{"compound": "trigonal Se", "space_group": "P3221", "method": "HSE06@PBE", "calculated widest gap near the Fermi level [eV]": 0.764, "calculated gap between filled and empty levels [eV]": 0.764, "experiment": "band gap = 1.79 eV"}
{"compound": "orthorhombic GeSe", "system": "nanosheet, 4 layers", "method": "PW91", "calculated band gap [eV]": 0.95, "experiment": "GeSe (Pnma): band gap = 1.26 eV (nanostructure, 4 layers, diffuse reflectance)"}